Computed values

With the Wannier-Mott model (on r²SCAN's masses and permittivity), we obtain for Ba2Sr4Hf3O10S2 (Cmce, No. 64) (remark: by the Wannier-Mott model) a calculated excitonic binding energy entering the optical bandgap of 0.24 eV.
With DFT (r2SCAN), we obtain for KNa11BiNb3O16 (Cm, No. 8) a shear modulus G of 41 GPa and a Young's modulus E of 101 GPa.
With r²SCAN+rVV10, we obtain for BiReO5 (P-1) a density of 6.79 g cm⁻³ and a cohesive energy per atom of 5.13 eV/atom.
With DFT (r2SCAN), we obtain for Y2Ni (P3m1, No. 156) a bulk elastic modulus of 56 GPa.
With r²SCAN+rVV10, we obtain for SnIrTe (P21/c) a V/N of 22 Å3/atom.
With r²SCAN+rVV10, we obtain for Ba3SnTe5 (I4/mcm, No. 140) a shear modulus G of 14 GPa and a Young's modulus E of 37 GPa.
Calculations on the (210) facet of CsCl-type RhIn (Pm-3m, No. 221) with DFT (PBEsol) yield a work function of 4.4 eV.
Calculations on Na2MoO4 (disodium molybdate) (Pnma, No. 62) with r²SCAN+rVV10 yield a density of 3.28 g cm⁻³ and a cohesive energy per atom of 5.03 eV/atom. Experimentally, Na2MoO4 (cubic, H1_1 type, Fd-3m) has a density of 3.6 g/cm³.
With DFT (r2SCAN), we obtain for the (140) facet of Ta2NbCo3Si3 (Amm2, No. 38) a work function of 4.5 eV.
With r²SCAN+rVV10, we obtain for Rb3Zn4InF12 (Im-3m) a calculated band-gap energy of 3.8 eV.
With DFT (r2SCAN), we obtain for Ti4GaGe (P-6m2) (remark: the magnetic order is undecided) a magnetic moment of 0.1 Bohr magnetons per atom.
With a learned potential, on slabs that it relaxed and DFT didn't, we obtain for BaRu2O6 (P-31m) an area-weighted surface energy of the Wulff shape (MLIP-relaxed slabs, no DFT relaxation) of 0.72 J/m², an area fraction of the dominant facet family in the Wulff shape (MLIP-relaxed slabs, no DFT relaxation) of 44 %, a flatness of the Wulff construction from slabs optimized with a machine-learned interatomic potential and not with DFT of 1.05, an equilibrium crystal shape (ECS) elongation from MLFF-relaxed slabs without DFT relaxation of 1 and an ECS sphericity from MLFF-relaxed slabs without DFT relaxation of 0.96.
With r²SCAN+rVV10, we obtain for the (111) facet of Sc3TiRh4SbTe3 (P-43m, No. 215) (remark: may be polar) a specific surface energy of 1.7 J/m².
With an optimally tuned hybrid (PBE-based), we obtain for Li4CuGa2SbS8 (Pc, No. 7) a tuned short-range Hartree–Fock exchange fraction of 34.5 % and a spread Ω of the Wannier function used in the optimal tuning of 1.82 Å².
Calculations on OsIrSiP7 (Pc, No. 7) with DFT (r2SCAN) yield a calculated V(dE_g/dV) of -0.08 eV, a hydrostatic pressure coefficient of Eg of 0.5 meV per GPa and a calculated volume deformation potential of the minimum direct band gap of -0.66 eV.
With an estimate of Ce³⁺'s light (PBEsol ΔSCF and a learned potential's force constants), we obtain for calcium scandium silicate garnet a Ce(III) luminescence Stokes shift (est.) of 0.26 eV and an estimated bandwidth of each component of the Ce³⁺ emission doublet at room temperature of 219 meV.